Simulation summary

formula	symmetry	system	theory	remark	result	observed
C2 N1 Te3 Y6	C2/m, monoclinic	(010) surface plane, t<sub>film</sub> = 5.6 Å	PET-OMAD-S (machine-learned potential)	-	surface energy 1.35 J/m2	-
Ag1 Cu1 Ge1 Mg1 O4	I-4, tetragonal	-	vdW-DF-C09	-	cell volume per atom 12.7 Å³/atom	-
Ga1 Ir1 Zn1	P-62m, hexagonal	neutral vacancy on the Zn sublattice, 27-atom supercell, referenced to the pure elements	MACE-MPA-0 (machine-learned potential)	-	energy of formation 1.26 eV	-
Fe2 Pd1 Ti3	-	(110) thin film, slab thickness of about 8 Å, indexed in the ordered cell, Fe atoms nearest the surface replaced with Co	HSE06	-	theoretical E<sub>g</sub> 0.00 eV	-
Ga1 Ge2 Hf3 Ir3	P-62m, hexagonal	(10-10) surface plane, t<sub>film</sub> = 22.5 Å	r²SCAN	-	mean distance to the closest neighbouring atom 2.597 angstrom; vertical distance between the film's topmost and bottommost nuclei 21.43 angstrom; closest atom–atom distance 2.466 angstrom	-
BaSiO3	P212121	(001) surface, 12.4 Å film	HSE06	-	theoretical E<sub>g</sub> 5.21 eV	-
Bi4 Ge1 Te7	P-3m1, trigonal	Bi-site Cd (site 2 of 2), 1 out of 12	HSE06	-	theoretical maximum gap around the Fermi energy 0.924 eV; theoretical E<sub>LUMO</sub> − E<sub>HOMO</sub> 0.000 eV	undoped Bi4 Ge1 Te7 (layered, alternating Bi2Te3 quintuple and GeBi2Te4 septuple layers, PbBi4Te7 type, P-3m1): band gap = 0.17 eV (single crystal, 23 K, ARPES)
Ba1 Sn2 Te3	C2/c, monoclinic	-	PBEsol	without LO-TO splitting	highest-frequency Γ mode without LO–TO splitting 147 cm-1	-
Cl6 Na1 Tl2 Y1	R-3, rhombohedral	neutral vacancy on the Y sublattice, 40-atom simulation cell	PBEsol	-	total magnetization of the cell 1 μ_B; largest on-site spin moment 0.251 μ_B	-
La6PtZn5	C2/m	-	HSE06	-	N(E) within ~0.4 eV of E<sub>F</sub> 0.655 states/eV per atom	-
Te1 Zr1	P4/nmm, tetragonal	nanosheet, 3-layer-thick film	vdW-DF3-opt2	-	work function Φ 3.79 eV	-
B19 WIr	Pmma	(001) surface, 14.4 Å film	r²SCAN	-	mean distance to the closest neighbouring atom 2.712 angstrom; vertical distance between the film's topmost and bottommost nuclei 12.62 angstrom; closest atom–atom distance 2.688 angstrom	-